Computed values

| formula | space group | system | functional | calculated band gap E$_g$ [eV] | observed |
|---|---|---|---|---|---|
| Cd$_6$HfO$_8$ | Fm$\bar{3}$m, #225 | - | r²SCAN+D3(BJ) | 0.7 | - |
| Al$_3$NbNi$_2$ | P4/mmm, #123 | - | HSE06 | 0.0 | - |
| CsKPt$_3$Se$_4$ | Fmm2, #42 | - | HSE06 | 2.2 | - |
| MgCdSe2 | P-4m2 | -0.75% biaxial strain in the (100) plane | LDA | 1.3 | - |
| Ta2W4Nb | R-3m | - | HSE06 | 0.0 | - |
| RbPt2Se3 | R-3m | - | HSE06 | 1.8 | - |
| Si3Ge2Sn | I-4m2 | -1.2% uniaxial strain along [001] | HSE06 | 0.7 | - |
| alpha-BeO | - | biaxially strained by +2% in the (10$\bar{1}$0) plane | PBEsol | 7.1 | unstrained BeO (wurtzite, P63mc): band gap 10.6 eV |
| CaLa2Se4 | Fd-3m | on the lattice of SrLa2Se4 | MN15 | 4.3 | - |
| HfSiO4 | I41/amd | - | RS-DDH | 8.0 | HfSiO4 (amorphous): band gap 6.0 eV |
| CuGe$_2$La$_2$Pd | P$\bar{6}$m2, #187 | under uniaxial strain of +1.6% in the [1$\bar{1}$00] direction | HISS | 0.0 | - |
| Mg3V2O8 | R-3m | - | TASK | 4.0 | Mg3V2O8 (Cmce): optical gap 3.85 eV (fundamental absorption boundary, optical absorption) |
| Hf4ZrCu | P4/mmm | - | HSE06 | 0.0 | - |
| Mo2Ag2Cu | I4mm | +0.8% uniaxial strain along [001] | vdW-DF-cx | 0.0 | - |
| GeTaTi$_2$ | Fm$\bar{3}$m, #225 | - | rVV10 | 0.0 | - |
| S$_2$Sc$_2$Te | Cc, #9 | - | HSE06 | 0.9 | - |